First-principles data

We ran r²SCAN on ScZr3Pd8Pt4 [#139] and found that its density is 12.62 g/cm³, its energy above competing phases is -14 meV/atom and its states at Fermi level is 0.09 per eV per atom. When NaTa3Ir3CuSnGeSb2 [#160] is calculated with r²SCAN, the energy above competing phases is 26 meV/atom and the cohesive energy is 5.70 eV/atom. We ran r2SCAN+rVV10 on ScSI [#59] (temperature: 300) and found that its lattice thermal conductivity in r2SCAN with dispersion forces at 300 K in the best direction is 6.8 W/(m K), its mean lattice thermal conductivity with one isotope of each element at 300 K by the Boltzmann equation in r2SCAN is 4.22 W/(m K), its share of the heat-carrying phonons' scattering that is by four-phonon collisions at 300 K by the Boltzmann equation in r2SCAN is 14.0 %, its free path beyond which half of the heat is carried at 300 K by the Boltzmann equation in r2SCAN is 16.6 nm, its lattice thermal conductivity along a at 300 K by the Boltzmann equation in r2SCAN is 6.82 W/(m K) and its lattice thermal conductivity along b at 300 K by the Boltzmann equation in r2SCAN is 5.10 W/(m K). We ran r²SCAN on Rb3B3C12N3H2 [P321] and found that its calculated band gap is 0.00 eV. When La6Y5ScO18 [#14] is calculated with r²SCAN, the formation energy is -3.77 eV per atom. We ran r²SCAN on DyTaN2 [#194] (remark: 4f moments left out) and found that its net magnetic moment is 0.00 μB per atom. Experimentally, GeSe (Pnma) has a bulk modulus of 37.9 GPa. When GeSe [#156] is calculated with r2SCAN+D4, the bulk modulus is 23 GPa. We ran r²SCAN on inverse Heusler Fe2CoGa and found that its formation energy is -0.12 eV per atom. When LiYVWO6 [#86] is calculated with r2SCAN+U with independent particles and r2SCAN+U's gap, the spread of the onset of absorption between polarisations is 0.06 eV, the electronic permittivity by independent particles is 6.15, the absorption coefficient at 589 nm is 8.85 per μm and the limiting solar efficiency of a film 30 nm thick is 10.5 %. When Tl4Ni3PdO14 [R-3m] is calculated with r2SCAN+U, the density is 9.13 g/cm³ and the energy above competing phases is 51 meV/atom. When MgBeTeS [#160] is calculated with G0W0@r2SCAN (with r2SCAN's spin-orbit coupling added), the calculated least direct gap by G0W0 with spin-orbit coupling is 3.78 eV and the calculated excess of the least direct gap over the band gap by G0W0 with spin-orbit coupling is 0.35 eV. When BiIn2Te4 [#87] is calculated with r2SCAN+rVV10, the bulk modulus is 20 GPa. We ran r2SCAN+rVV10 on AgZn2AlTe4 [#121] and found that its lattice thermal conductivity along a at 300 K by the Boltzmann equation in r2SCAN is 4.67 W/(m K), its lattice thermal conductivity along b at 300 K by the Boltzmann equation in r2SCAN is 4.67 W/(m K), its lattice thermal conductivity along c at 300 K by the Boltzmann equation in r2SCAN is 4.08 W/(m K), its free path beyond which half of the heat is carried at 300 K by the Boltzmann equation in r2SCAN is 139.6 nm, its mean lattice thermal conductivity with one isotope of each element at 300 K by the Boltzmann equation in r2SCAN is 4.53 W/(m K) and its share of the heat-carrying phonons' scattering that is by four-phonon collisions at 300 K by the Boltzmann equation in r2SCAN is 21.7 %. We ran r2SCAN+rVV10 on YBi2O4Cl [#123] and found that its shear modulus is 45 GPa and its Young's modulus is 113 GPa. When LiSr6Ga6TaO18 [#148] is calculated with r²SCAN, the calculated band gap is 4.25 eV. When Ga4WO6Se2 [#6] is calculated with r2SCAN+rVV10, the formation energy is -1.72 eV per atom. We ran HSE on Cu3Au3Ta2Se8 [R3m] and found that its volume is 30.6 Å³ per atom. We ran r2SCAN+U on MnAl2O4 spinel [Fd-3m] and found that its volume is 9.9 Å³ per atom. When Er2Mo2O7 [#88] is calculated with r2SCAN+U, the bulk modulus is 202 GPa. When Ni8Cu [#139] is calculated with r²SCAN, the shear modulus is 95 GPa and the Young's modulus is 249 GPa. When HfSnO4 [#65] is calculated with HSE06's gap, shifted by Allen-Heine-Cardona theory (r2SCAN) and a learned potential's expansion (of a structure that only it relaxed), the band gap at 300 K, with r2SCAN's phonons is 3.63 eV. When Ba3CdTe5 [P63/m] is calculated with r2SCAN+rVV10, the shear modulus is 14 GPa and the Young's modulus is 36 GPa. We ran r²SCAN on Cu12ZnAl2GeS16 [#121] and found that its formation energy is -0.53 eV per atom. When chalcopyrite LiGaTe2 [I-42d] is calculated with DD-RSH-CAM with spin-orbit coupling, the calculated excess of the least direct gap over the band gap by DD-RSH-CAM is 0.19 eV. We ran r²SCAN on CmMnCo2Sn2 [#164] and found that its shear modulus is 43 GPa and its Young's modulus is 112 GPa. We ran r²SCAN on Bi4O4TeCl2 [#139] and found that its shear modulus is 33 GPa and its Young's modulus is 83 GPa. When NiAs2 [#205] (temperature: 300) is calculated with Boltzmann equation in PET-MAD, on a structure that the potential relaxed and DFT didn't, the mean lattice thermal conductivity at 300 K by the Boltzmann equation in a learned potential is 27.70 W/(m K), the lattice thermal conductivity in its best direction at 300 K by the Boltzmann equation in a learned potential is 27.70 W/(m K), the lattice thermal conductivity in its worst direction at 300 K by the Boltzmann equation in a learned potential is 27.70 W/(m K), the ratio of the best direction's lattice thermal conductivity to the worst's at 300 K by the Boltzmann equation in a learned potential is 1.00, the mean lattice thermal conductivity with one isotope of each element at 300 K by the Boltzmann equation in a learned potential is 27.92 W/(m K) and the mean width of the phonons, as a share of their frequency, at 300 K by the Boltzmann equation in a learned potential is 0.34 %. We ran r²SCAN on GaGeCN [#156] (temperature: 300) and found that its lattice thermal conductivity in its best direction at 300 K by the Boltzmann equation in r2SCAN is 182.88 W/(m K), its mean lattice thermal conductivity with one isotope of each element at 300 K by the Boltzmann equation in r2SCAN is 257.68 W/(m K), its share of the heat-carrying phonons' scattering that is by four-phonon collisions at 300 K by the Boltzmann equation in r2SCAN is 2.9 %, its free path beyond which half of the heat is carried at 300 K by the Boltzmann equation in r2SCAN is 452.3 nm, its lattice thermal conductivity along a at 300 K by the Boltzmann equation in r2SCAN is 182.88 W/(m K) and its lattice thermal conductivity along b at 300 K by the Boltzmann equation in r2SCAN is 182.88 W/(m K). We ran r²SCAN on FeNiPd2 [#123] and found that its net magnetic moment is 1.22 μB per atom. We ran HSE on Zn3H2Br4 [#43] and found that its calculated least direct gap is 4.98 eV, its calculated band gap with spin-orbit coupling is 4.85 eV, its density is 3.56 g/cm³ and its energy above competing phases is 45 meV/atom. We ran r²SCAN on Y2AlTeSeBr5 [#5] and found that its shear modulus is 5 GPa and its Young's modulus is 13 GPa. When CsTi3GeBi4 [#191] is calculated with r²SCAN (remark: the magnetic order is undecided), the net magnetic moment is 0.21 μB per atom.